Computed values

Calculations on a neutral Br vacancy in HgBr2 in P-3m1 (27-atom cell) with r2SCAN+D3(BJ) yield a calculated width of the largest electronic gap close to E$_{F}$ of 1.786 eV and a calculated ε(lowest unoccupied) − ε(highest occupied) of 0.000 eV. When undoped HgBr2 (Cmc21) is measured, the band gap is 3.6 eV. Calculations on $\mathrm{P_{Te}}$ (site 3 of 3) in a sheet of Sb$_{4}$STe$_{5}$ (1 in 10) with hybrid DFT (HSE06) yield a calculated width of the largest electronic gap close to E$_{F}$ of 0.574 eV and a calculated ε(lowest unoccupied) − ε(highest occupied) of 0.000 eV. With hybrid DFT (HSE06), we obtain for ThK$_{4}$O$_{4}$ in #12 a calculated width of the largest electronic gap close to E$_{F}$ of 2.588 eV and a calculated ε(lowest unoccupied) − ε(highest occupied) of 2.588 eV. With hybrid DFT (HSE06), we obtain for neutral $\mathrm{V_{P}}$ (next to 4 Ga) in Ga$_{3}$InP$_{2}$As$_{2}$ in #38 (32-atom cell) (remark: doubtful) a calculated width of the largest electronic gap close to E$_{F}$ of 0.603 eV. Calculations on $\mathrm{Fe_{Ga}}$ in wolframite-type TaGaO$_{4}$ (1 in 4) with B3PW91 (remark: doubtful: the moment doesn't fit the electron count, so bands are partly filled on this k-mesh) yield a calculated width of the largest electronic gap close to E$_{F}$ of 0.826 eV, a calculated ε(lowest unoccupied) − ε(highest occupied) of 0.000 eV, a net spin magnetization integrated over the cell of 1.751 μB and a maximum local spin moment of 1.738 μB. Experiment gives undoped TaGaO4 (P2/c) a band gap of 4.61 eV (powder, diffuse reflectance). Calculations on VO$_{3}$ in #12 with rVV10 yield a calculated width of the largest electronic gap close to E$_{F}$ of 1.681 eV and a calculated ε(lowest unoccupied) − ε(highest occupied) of 0.068 eV. Calculations on K2PbZrTe4 in P2/m with OFR2 yield a calculated width of the largest electronic gap close to E$_{F}$ of 0.409 eV and a calculated ε(lowest unoccupied) − ε(highest occupied) of 0.409 eV. Calculations on Al substituting for B in AgBC4N4 in P-43m (1 in 4) with DD-RSH-CAM yield a calculated width of the largest electronic gap close to E$_{F}$ of 8.761 eV and a calculated ε(lowest unoccupied) − ε(highest occupied) of 8.761 eV. With hybrid DFT (HSE06), we obtain for $\mathrm{Bi_{Sn}}$ in SnMgP$_{2}$O$_{8}$ in #12 (1 in 4) a calculated width of the largest electronic gap close to E$_{F}$ of 3.110 eV, a calculated ε(lowest unoccupied) − ε(highest occupied) of 1.036 eV, a net spin magnetization integrated over the cell of 1 μB and a maximum local spin moment of 0.162 μB. With vdW-DF3-opt2, we obtain for neutral $\mathrm{V_{S}}$ (site 2 of 5) in Cd$_{8}$S$_{7}$Se in #25 (32-atom cell) a calculated width of the largest electronic gap close to E$_{F}$ of 1.274 eV and a calculated ε(lowest unoccupied) − ε(highest occupied) of 1.274 eV. With B1WC, we obtain for $\mathrm{As_{Al}}$ (site 3 of 3) in Al$_{4}$CO$_{4}$ in #36 (1 in 16) a calculated width of the largest electronic gap close to E$_{F}$ of 4.407 eV and a calculated ε(lowest unoccupied) − ε(highest occupied) of 4.407 eV. Calculations on neutral $\mathrm{V_{O}}$ (next to 1 Cr) in Cr$_{2}$CaBa$_{2}$O$_{6}$ in #139 (44-atom cell) with HISS yield a calculated width of the largest electronic gap close to E$_{F}$ of 1.641 eV, a calculated ε(lowest unoccupied) − ε(highest occupied) of 0.139 eV, a net spin magnetization integrated over the cell of 24 μB and a maximum local spin moment of 3.056 μB. Calculations on In$_{7}$Te$_{10}$ in #155 with TASK yield a calculated width of the largest electronic gap close to E$_{F}$ of 1.938 eV and a calculated ε(lowest unoccupied) − ε(highest occupied) of 1.938 eV. Calculations on neutral $\mathrm{V_{S}}$ (site 2 of 2) in a sheet of Pt$_{3}$TeS$_{4}$Se (36-atom cell) with hybrid DFT (HSE06) yield a calculated width of the largest electronic gap close to E$_{F}$ of 1.314 eV and a calculated ε(lowest unoccupied) − ε(highest occupied) of 1.314 eV. With DFT (r2SCAN), we obtain for neutral $\mathrm{V_{N}}$ (site 1 of 2) in AlSc$_{2}$Y$_{3}$N$_{6}$ in #12 (36-atom cell) a calculated width of the largest electronic gap close to E$_{F}$ of 0.504 eV and a calculated ε(lowest unoccupied) − ε(highest occupied) of 0.000 eV. Calculations on ScYAs$_{2}$O$_{8}$ in #119 with AM05 yield a calculated width of the largest electronic gap close to E$_{F}$ of 4.061 eV and a calculated ε(lowest unoccupied) − ε(highest occupied) of 4.061 eV.